First-principles data

L21 NbRu₂Al by hybrid DFT (HSE06) (remark: doubtful) -> calculated direct gap E_g,dir 0.380 eV
BrI in Cmcm, #63, input structure: Cmcm, No. 63 by DD-RSH-CAM -> calculated direct gap E_g,dir 2.253 eV
RbBe₄As₃ in P4/mmm, #123 by DFT (r2SCAN) -> calculated direct gap E_g,dir 1.183 eV
LiBa₂CuO₄ in P4/mmm, #123, with the lattice vectors of LiSr₂CuO₄ by N12 (remark: doubtful: the gap is so narrow that the bands may be crossed or inverted) -> calculated direct gap E_g,dir 0.491 eV
SnSe (tin(II) selenide) in P2₁/m, #11, [100] axis strained uniaxially by -1% by rVV10 -> calculated direct gap E_g,dir 0.541 eV [expt.: unstrained SnSe (Pnma): smallest direct gap 1.3 eV]
CN₆O in Pnma, #62 by HSE06+D3(BJ) -> calculated direct gap E_g,dir 4.896 eV, median energy of optical transitions 7.794 eV
hcp argon by HISS -> calculated direct gap E_g,dir 11.08 eV [expt.: Ar (Fm-3m): band gap 14.2 eV (exciton series limit in absorption and reflection)]
Pb₂MgZnSe₄ in Pm, #6, with the lattice vectors of Pb₂CdZnSe₄ by hybrid DFT (HSE06) -> calculated direct gap E_g,dir 2.543 eV, direction-averaged hole mass m_h (harmonic mean) 0.670 m_0
Y4N2STe2 in C2/m, +1.6% uniaxial strain along [001] by hybrid DFT (HSE06) -> calculated direct gap E_g,dir 1.776 eV, strain energy per atom 0.852 meV atom⁻¹, axial stress under uniaxial loading (tensile positive) 0.780 GPa
W2MoSe6 in P-6m2, +0.75% biaxial strain in the (0001) plane by r2SCAN+D3(BJ) -> calculated direct gap E_g,dir 1.272 eV
C₆H₆N₂O₅ in P2₁/c, #14, at 2 GPa by TM -> calculated direct gap E_g,dir 2.525 eV
ScGe₂SbTe₅ in P3m1, #156 by DFT (r2SCAN) -> calculated direct gap E_g,dir 0.420 eV
PbHfO₃ (lead hafnate) in R-3, #148 by GW (G0W0@r2SCAN) -> calculated direct gap E_g,dir 5.012 eV [expt.: PbHfO3 (perovskite, Pbam): band gap 3.4 eV (optical measurement)]
Mg₂Cd₃SeSTe₃ in C222₁, #20 by TASK -> calculated direct gap E_g,dir 2.627 eV
Sr2UCdO6 in Fm-3m by DFT-PBEsol -> calculated direct gap E_g,dir 1.752 eV
IrAlF6 in R-3 by evGW0@r2SCAN -> calculated direct gap E_g,dir 7.097 eV